DFT results

## monoclinic LaAl3O6 [C2/c]
r²SCAN results
E_form: -3.4 eV atom⁻¹

## hexagonal Sr3Cu8Sn4 [P6_3mc]
r²SCAN results
calculated energy gap: 0.0 eV

## In3AlN4 [Cm], (31-3) surface
r²SCAN+rVV10 results
surface energy: 1.8 J/m2

## rhombohedral Fe2Ge3 [R-3c]
r²SCAN results
E_form: 0.2 eV atom⁻¹

## cubic BaPtSi [P2_13]
r²SCAN+rVV10 results
net spin moment: 0.0 μB per atom

## β-MgMoO4
r²SCAN results
Wulff shape elongation: 1.67
flatness of the Wulff polyhedron: 1.03
area fraction of the dominant facet family in the Wulff shape: 74 %
area-averaged γ of the equilibrium crystal shape (ECS): 0.37 J/m2
5 nm particle formation energy: -2.459 eV atom⁻¹
Wadell sphericity of the Wulff polyhedron: 0.786

## Ag7Cr8Hf8SnS32 [Fmm2], (101) surface
r²SCAN results
surface energy: 0.6 J/m2

## wolframite-type NiWO4
r²SCAN+U+rVV10 results
mass per unit volume: 7.99 g/cm³
energy relative to competing phases: -73 meV atom⁻¹

## (100)-oriented B1 ScN surface
PET-MAD, on structures that it relaxed and DFT didn't results
remark: on (100), O next to Sc, H to N
co-adsorption energy of neighbouring H2O fragments from a machine-learning interatomic potential at its own optimised geometries: -1.11 eV

## NiTa2O6 [P42/mnm]
r²SCAN+U results
maximum on-site magnetic moment: 1.71 μ_B
spontaneous magnetization: 0.00 T
energy advantage of parallel spin alignment over the best alternative arrangement: -4 meV per magnetic atom
measured: ordered moment = 1.6 μB (for Ni, 1.5 K, neutron powder diffraction)

## SrMgH4 [Cmc21]
r²SCAN results
calculated energy gap: 3.2 eV

## (10-12)-oriented hexagonal Nb5Ga4 surface [P6_3/mcm]
LDA results
E_vac − E_F: 4.3 eV